First-principles data

Compound; Space group; System; measured; Method; Remark; Result
InN2Sc; R-3m, rhombohedral; Pb_In center, -2% equibiaxial strain in (0001) ∥ cubic {111}, replacing 1 in every 7; -; PBEsol; -; "a-axis length 3.187 angstrom; lattice constant c 15.97 angstrom; doped-site bond distance d_avg, averaged over the 6 nearest neighbours 2.379 angstrom; atomic volume change ΔΩ/Ω_0 1.407 %"
LiPd7; Fm-3m, cubic; -; -; r2SCAN; -; a-axis length 7.766 angstrom
Co2Cu2Ni3; R3m, rhombohedral; -; -; PBE; -; "a-axis length 2.501 angstrom; lattice constant c 43.33 angstrom; crystallographic density D_x 8.938 g/cc; mean nearest-neighbour (NN) spacing 2.488 angstrom; shortest nearest-neighbor distance 2.476 angstrom"
Mg3S4Zn; P-6m2, hexagonal; Al_Zn center, 1 in every 4 substituted; -; PBEsol; -; "a-axis length 4.249 angstrom; lattice constant c 10.50 angstrom; doped-site bond distance d_avg, averaged over the 5 nearest neighbours 2.443 angstrom; atomic volume change ΔΩ/Ω_0 0.689 %"
Mo2Se3Te; P3m1, trigonal; Bi_Mo center (next to 6 Se), 1 in every 8 substituted; -; PBE+D3(BJ); -; "a-axis length 3.446 angstrom; lattice constant c 12.71 angstrom; doped-site bond distance d_avg, averaged over the 6 nearest neighbours 2.770 angstrom; atomic volume change ΔΩ/Ω_0 4.905 %"
Ge4NbTi; C2, monoclinic; Hf_Ti center, 1 in every 5 substituted; -; PBE; -; "a-axis length 3.728 angstrom; lattice parameter b 14.45 angstrom; lattice constant c 3.758 angstrom; doped-site bond distance d_avg, averaged over the 10 nearest neighbours 2.846 angstrom; atomic volume change ΔΩ/Ω_0 1.102 %"
Si2Ta; -; slab cut parallel to the (0001) plane, approximately 9 Å thick; -; PBE; -; "a-axis length 4.807 angstrom; lattice parameter b 8.326 angstrom; mean nearest-neighbour (NN) spacing 2.602 angstrom; vertical distance between the top and bottom atoms 6.791 angstrom"
C15 HfNi2; Fd-3m; Ti substituting for Hf, 1 in 8; -; PBEsol; -; "a-axis length 6.809 angstrom; doped-site bond distance d_avg, averaged over the 16 nearest neighbours 2.828 angstrom; atomic volume change ΔΩ/Ω_0 -1.092 %"
S2Zr; -; 2D form; -; LDA; -; "a-axis length 3.598 angstrom; vertical distance between the top and bottom atoms 2.881 angstrom"
MnO6P2; P-31m, trigonal; Cl_O center, 1 in every 18 substituted; -; PBEsol; -; "a-axis length 4.564 angstrom; lattice constant c 4.808 angstrom; doped-site bond distance d_avg, averaged over the 2 nearest neighbours 2.231 angstrom; atomic volume change ΔΩ/Ω_0 5.559 %"
GeO7SiY2; Cm, monoclinic; -; -; PBE; -; "a-axis length 6.986 angstrom; lattice parameter b 9.152 angstrom; lattice constant c 4.894 angstrom"
GeSi5; P3m1; C substituting for Ge (site 2 of 2), 1 in 6; -; PBE; -; "a-axis length 3.854 angstrom; lattice constant c 18.86 angstrom; doped-site bond distance d_avg, averaged over the 4 nearest neighbours 2.011 angstrom; atomic volume change ΔΩ/Ω_0 -3.777 %"
Ga4SeTe3; P3m1, trigonal; +2.25% biaxial strain in the (0001) plane; -; PBE+D3(BJ); -; "a-axis length 4.097 angstrom; lattice constant c 16.23 angstrom"
Pt3Se5Te; P31m, trigonal; -; -; rev-vdW-DF2; -; "a-axis length 6.643 angstrom; lattice constant c 5.039 angstrom"
CNTi2; R-3m, rhombohedral; O_N center, 1 in every 7 substituted; -; r2SCAN; -; "a-axis length 3.023 angstrom; lattice constant c 14.89 angstrom; doped-site bond distance d_avg, averaged over the 6 nearest neighbours 2.205 angstrom; atomic volume change ΔΩ/Ω_0 0.253 %"
zinc-blende CdS; F-43m, cubic; -; a = 5.82 Å (zincblende, 300 K), density = 4.82 g/cm³ (cubic); PBEsol; -; "a-axis length 5.834 angstrom; crystallographic density D_x 4.832 g/cc; mean nearest-neighbour (NN) spacing 2.526 angstrom; average distance between Cd and its 4 nearest neighbours 2.526 angstrom"
orthorhombic PtSi; Pnma, orthorhombic; Ir_Pt center, 1 in every 16 substituted; -; PBE; -; "a-axis length 5.626 angstrom; lattice parameter b 3.630 angstrom; lattice constant c 5.994 angstrom; doped-site bond distance d_avg, averaged over the 10 nearest neighbours 2.668 angstrom; atomic volume change ΔΩ/Ω_0 -0.518 %"
YAlSi; Cmcm; -; a = 3.995, b = 10.298, c = 5.708 Å (diffraction, on the paper's own axes); PBE; -; "a-axis length 4.007 angstrom; lattice parameter b 10.31 angstrom; lattice constant c 5.716 angstrom"
wurtzite ILi; -; -; "ILi (Fm-3m): density = 4.08 g/cm³ (298 K, Eu-activated); ILi (P63mc): a = 4.514, c = 7.311 Å (film, X-ray diffraction)"; PBE; -; "a-axis length 4.574 angstrom; lattice constant c 7.413 angstrom; crystallographic density D_x 3.310 g/cc; mean nearest-neighbour (NN) spacing 2.793 angstrom; shortest nearest-neighbor distance 2.793 angstrom"
Ba2ZrSnO6; P4/mmm; -; -; PBEsol; -; "a-axis length 4.175 angstrom; lattice constant c 8.278 angstrom"
MoS4W; R3m, rhombohedral; Cr_Mo center, 1 in every 4 substituted; -; PBE+D3(BJ); doubtful; "a-axis length 3.141 angstrom; lattice constant c 35.99 angstrom; doped-site bond distance d_avg, averaged over the 6 nearest neighbours 2.321 angstrom; atomic volume change ΔΩ/Ω_0 -1.084 %"
CaCu2Sb2Sr; P-3m1, trigonal; -; -; PBE; -; "a-axis length 4.512 angstrom; lattice constant c 8.558 angstrom"
WMoSSe3; P3m1; V substituting for Mo, 1 in 4; -; PBE+D3(BJ); -; "a-axis length 3.249 angstrom; lattice constant c 12.49 angstrom; doped-site bond distance d_avg, averaged over the 6 nearest neighbours 2.472 angstrom; atomic volume change ΔΩ/Ω_0 -0.710 %"
O3RuSr; Pnma, orthorhombic; -; a = 5.567, b = 5.53, c = 7.845 Å (orthorhombic perovskite (GdFeO3 type), 300 K, Pbnm setting, x-ray and neutron diffraction, on the paper's own axes), density = 6.484 g/cm³ (orthorhombic); PBEsol; -; "a-axis length 5.499 angstrom; lattice parameter b 7.790 angstrom; lattice constant c 5.526 angstrom; crystallographic density D_x 6.642 g/cc; mean nearest-neighbour (NN) spacing 2.072 angstrom; shortest nearest-neighbor distance 1.979 angstrom"
N3Ti2Zr; P-3m1, trigonal; -; -; PBE; -; "a-axis length 3.092 angstrom; lattice constant c 7.557 angstrom; crystallographic density D_x 6.078 g/cc; mean nearest-neighbour (NN) spacing 2.169 angstrom; shortest nearest-neighbor distance 2.151 angstrom"
ZrGe3Si2N8; Imm2; -; -; PBE; -; "a-axis length 5.839 angstrom; lattice parameter b 5.922 angstrom; lattice constant c 8.327 angstrom"
PtTe; R-3m, rhombohedral; -; a = 3.963, c = 19.983 Å (ZrCl type, monoclinic structure described in idealised rhombohedral symmetry, hexagonal axes); PBEsol; -; "a-axis length 3.957 angstrom; lattice constant c 19.76 angstrom; crystallographic density D_x 12.00 g/cc; mean nearest-neighbour (NN) spacing 2.593 angstrom; shortest nearest-neighbor distance 2.593 angstrom"
MoS2Se2W; P3m1, trigonal; Bi_Se center (site 1 of 4), 1 in every 12 substituted; -; PBE+D3(BJ); -; "a-axis length 3.209 angstrom; lattice constant c 25.28 angstrom; doped-site bond distance d_avg, averaged over the 3 nearest neighbours 2.886 angstrom; atomic volume change ΔΩ/Ω_0 1.313 %"
hcp Cd; P63/mmc; -; a = 2.98, c = 5.62 Å (hcp, 298 K), density = 8.65 g/cm³ (hexagonal, 298 K); PBEsol; -; "a-axis length 2.939 angstrom; lattice constant c 5.660 angstrom; crystallographic density D_x 8.816 g/cc; mean nearest-neighbour (NN) spacing 2.939 angstrom; shortest nearest-neighbor distance 2.939 angstrom"
Eu3In4Ni4; I-43m, cubic; Zn_Ni center, Zn doping level: 25%; -; PBEsol; -; "a-axis length 7.807 angstrom; doped-site bond distance d_avg, averaged over the 7 nearest neighbours 2.661 angstrom; atomic volume change ΔΩ/Ω_0 2.950 %"
hcp Sc; -; -; a = 3.31 Å (hcp); PBEsol; -; "a-axis length 3.276 angstrom; lattice constant c 5.083 angstrom"
CdTe2Zn; Pmn21, orthorhombic; -; -; r2SCAN; -; "a-axis length 4.455 angstrom; lattice parameter b 7.795 angstrom; lattice constant c 7.319 angstrom; crystallographic density D_x 5.659 g/cc; mean nearest-neighbour (NN) spacing 2.694 angstrom; shortest nearest-neighbor distance 2.643 angstrom"